DFT results

Task: estimate the r2SCAN result for an ultrathin sheet of CoCrS2Br2.
Answer: highest spin moment of any atom 2.650 μB

Task: estimate the PBEsol result for MnFePtNi9 (Amm2) (biaxial ε_∥ = +2.4%, (001) plane).
Answer: highest spin moment of any atom 3.310 μB and avg. in-plane stress (+ = tension) 8.884 GPa

Q: What does WC give for Cs4CdNi3F12 (R-3m) (biaxial ε_∥ = +3.6%, (0001) plane)?
A: The highest spin moment of any atom is 1.647 μB.

Q: What does r2SCAN give for RbMnF4 (P21/c)?
A: The highest spin moment of any atom is 3.780 μB.
As measured, it has an ordered moment of 2.47 μB (for Mn, low temperature, neutron diffraction).

Q: What does PBEsol give for MgV2O4 (I41/amd) (+0.5% biaxial strain in the (001) plane) (remark: doubtful: differences from other cells or methods may come from unequal k-meshes, smearings or other settings)?
A: The highest spin moment of any atom is 1.264 μB.
Measurements on unstrained MgV2O4 (I41/amd) find an ordered moment of 0.7 μB (for V, neutron diffraction).

Task: estimate the HSEsol result for RbFeCl3 (P6_3/mmc) (biaxial ε_∥ = -2%, (0001) plane).
Answer: highest spin moment of any atom 3.634 μB
Experiment gives unstrained RbFeCl3 (P63/mmc) an ordered moment of 2 μB (for Fe, 1.6 K, neutron powder diffraction).

Q: What does WC give for Ba2TiRuO6 (P4/mmm) (biaxially strained by -1.5% in the (001) plane, cell otherwise fixed) (remark: doubtful)?
A: The highest spin moment of any atom is 0.001 μB.

Q: What does r2SCAN give for La2Ag2Mn3O10 (I4/mmm)?
A: The highest spin moment of any atom is 3.050 μB.

Task: estimate the PBE+U result for LiFeSO4 (Cmcm).
Answer: highest spin moment of any atom 2.920 μB

Task: estimate the HSE06 result for Li7Mn4IrO12 (C2).
Answer: highest spin moment of any atom 3.703 μB

Task: estimate the PBE+U result for Lu2MnNiO6 (P21/c).
Answer: highest spin moment of any atom 3.150 μB

Q: What does r2SCAN give for Li3CaMnAs3 (R-3)?
A: The highest spin moment of any atom is 2.912 μB.